Calculated properties

compound, symmetry, case, theory, result, expt.
sulfur (S), #152, +2.4% (11-20) biaxial strain, PBE+D3(BJ), lattice constant a 4.376 Å; lattice constant c 4.517 Å; density 2.189 g/cm³; mean distance to the nearest neighbour 2.088 Å; shortest distance from S to its first shell of neighbours 2.088 Å; longest distance from S to its first shell of neighbours 2.089 Å, "unstrained S (S8 molecular solid, Fddd): density = 2.07 g/cm³ (298 K)"
SnAuLi₂, #216, under an applied pressure of 5 GPa, r²SCAN, lattice constant a 6.338 Å; density 8.596 g/cm³; mean distance to the nearest neighbour 2.745 Å; mean distance from the Sn site to its 8 nearest neighbours 2.745 Å, SnAuLi2 (F-43m) at ambient pressure: a = 6.438 Å (diffraction)